rhombohedral NiCo (R-3m), (10-10) facet, 4.2 Å slab; MEAM (force field); surface energy 1.95 J/m2
trigonal ordered Ga₀.₅Al₀.₅P (P3m1), (11-20) facet, 7.7 Å slab; DFT-PBEsol; electron affinity 3.99 eV
ZrGeTe4 (Cmc21); MACE-MPA-0 (machine-learned potential); energy of formation -0.55 eV/atom
rhombohedral ordered Cs₀.₅Rb₀.₅Cl₀.₅I₀.₅ (R3m), (11-20) facet, 5.1 Å slab; DFT-HSE06; ionization energy 6.04 eV
2H-molybdenum(IV) telluride (P6₃/mmc), 2D form, 3-layer slab; DFT-r2SCAN; mean electron mass 0.52 m_e
beta-iron monoboride, (001) facet, 8.0 Å slab; DFT (LDA); density of states within about 0.2 eV of the Fermi level 0.758 states/eV per atom; spin polarisation near the Fermi level -48.66 %; largest spin moment on one atom 1.805 μB
trigonal WTaTi₂N₄ (P3m1), C substitutional on N (next to 3 Ti and 3 W), 1/16 substitution; DFT-PBEsol; lattice constant a 2.880 Å; lattice constant c 11.10 Å; mean distance from the doped site to its 6 nearest neighbours 2.170 Å; change in volume per atom 0.356 %
beta-elemental tin (I4₁/amd); DFT-PBE; volume 28.3 Å³/atom; vs measured: volume = 27.06 Å³/atom (298 K, diffraction)
SnMo₆S₈ Chevrel phase, neutral vacant S site (3-fold site), supercell of 30 atoms; DFT-PBE; mean outward shift of the defect site's first shell of neighbours 0.027 Å; largest shift of a host atom 0.102 Å
Hf3ZrO8 (Pmm2), neutral Hf vacancy (site 1 of 2), 24-atom cell; DFT (LDA); net spin moment of the cell 4 μB; largest spin moment on one atom 0.698 μB
trigonal Mg₃O₂Se (P-3m1), (11-20) facet, 8.3 Å slab; DFT-PBE; work function 4.10 eV
tetragonal ordered Hf₀.₅Ti₀.₅N (P4/mmm), (110) facet, 4.3 Å slab; DFT-PBE (remark: doubtful: it includes the strain energy of another functional's geometry); surface energy 1.30 J/m2